Computed values

YGa3 in Pm-3m; LDA+SOC; density of states within about 0.4 eV of the Fermi level 0.370 states/eV per atom
rutile (TiO2), -2.4% equibiaxial strain in (100); DFT (PBEsol); energy relative to the unstrained cell 11.99 meV/atom; mean in-plane stress, positive in tension -7.515 GPa
LaCeCu2Sn2 in P-3m1, +1.5% equibiaxial strain in (11-20); DFT (PBE) (remark: doubtful); density of states within about 0.2 eV of the Fermi level 1.599 states/eV per atom; spin polarisation near the Fermi level 80.73 %
Sn2Ge3Si3 in Cm; GFN1-xTB (tight binding); shear modulus (Hill average) 29.49 GPa; Young's modulus (Hill average) 77.33 GPa; Poisson's ratio (Hill average) 0.311; Vickers hardness (empirical estimate) 4.453 GPa; longitudinal speed of sound in a polycrystal 4.909 km/s; transverse speed of sound in a polycrystal 2.570 km/s
PtRuGeSi in Pm, lattice parameters set to PtNiGeSi values; DFT (PBE); density of states within about 0.2 eV of the Fermi level 0.584 states/eV per atom
HfSeTe, isolated sheet, +3% in-plane biaxial strain; r2SCAN meta-GGA (remark: doubtful); electron affinity 4.6 eV
ReMn5Pt2 in P4/mmm; DFT (PBEsol); net magnetic moment 0.4 μB/atom
h-BN in P63/mmc; DFT-LDA (remark: doubtful); hole mass (harmonic mean over directions) 0.907 m_e
TaNbO5 in Pm; HSE06@PBE; calculated band gap 3.6 eV
ScGe2SbSe5 in P3m1; rVV10 (remark: doubtful); mean electron effective mass 0.54 m_e
Sr2TiSnO6 in Pmm2, lattice parameters set to Ba2TiSnO6 values; DFT (PBEsol); mean distance to the nearest neighbour 2.099 Å; mean distance from the Sr site to its 12 nearest neighbours 2.876 Å
HgF2 in Fm-3m; r2SCAN+D4; volume 14 Å³/atom; vs experiment: volume 14.17 Å³/atom (diffraction)